* LaPaO4 [R-3m, #166]: DFT-r2SCAN E_f -3.99 eV atom⁻¹
* K2Lu3Zn6Ge4 [P-3m1, #164]: DFT-PBEsol E_f -0.38 eV atom⁻¹
* Nd2Sb [I4/mmm, #139]: r2SCAN+rVV10 E_f -1.04 eV atom⁻¹
* SnMoO4 [Cc]: DFT-r2SCAN E_f -1.87 eV atom⁻¹
* scheelite-type AgIO4: r2SCAN+rVV10 E_f -0.18 eV atom⁻¹
* AuIn4 [P4/mcc, #124]: r2SCAN+rVV10 E_f -0.10 eV atom⁻¹
* TiPtAu2 [Pmmn]: DFT-r2SCAN E_f -0.53 eV atom⁻¹
* Mg2PdAs [Fm-3m, #225]: DFT-r2SCAN E_f -0.47 eV atom⁻¹
* BiSeCl [C2/m]: r2SCAN+D4 E_f -0.78 eV atom⁻¹
* Na2AuH6 [Fm-3m, #225]: DFT-r2SCAN E_f -0.03 eV atom⁻¹
* LuHfC2 [R-3m, #166]: DFT-r2SCAN E_f -0.69 eV atom⁻¹
* Na3AlF6 [R3]: DFT-r2SCAN E_f -3.39 eV atom⁻¹; vs measured: Na3AlF6 (cryolite, P21/c): formation enthalpy = -3309.5 kJ/mol (298 K)
* Zn3Al4Zr3N10 [R3m, #160]: DFT-r2SCAN E_f -1.29 eV atom⁻¹
* Rh3H8 [I4/mmm, #139]: DFT-r2SCAN E_f -0.03 eV atom⁻¹
* AcBiO2Se [Cm, #8]: DFT-r2SCAN E_f -2.20 eV atom⁻¹
* RbK7ZnSn [P3m1, #156]: DFT-r2SCAN E_f -0.07 eV atom⁻¹
* PtGeSe [Pca21, #29]: DFT-r2SCAN E_f -0.62 eV atom⁻¹
* Ba4Sb5Br2 [I4/mmm, #139]: r2SCAN+rVV10 E_f -1.37 eV atom⁻¹
* Li3NbS4 [Pm-3m]: r2SCAN+rVV10 E_f -1.11 eV atom⁻¹
* HfCrB2 [Amm2, #38]: DFT-r2SCAN E_f -0.57 eV atom⁻¹
* LiPtGa2 [Fm-3m, #225]: DFT-r2SCAN E_f -0.65 eV atom⁻¹
* Zr2Cu [I4/mcm, #140]: r2SCAN+rVV10 E_f -0.11 eV atom⁻¹; vs measured: Zr2Cu (I4/mmm): formation enthalpy = -32.85 kJ/mol (high-temperature calorimetry)
* CaBe2P2 [P-3m1, #164]: DFT-HSE06 E_f -0.83 eV atom⁻¹
* Hf2NiBeSi2 [P-6m2, #187]: DFT-r2SCAN E_f -0.69 eV atom⁻¹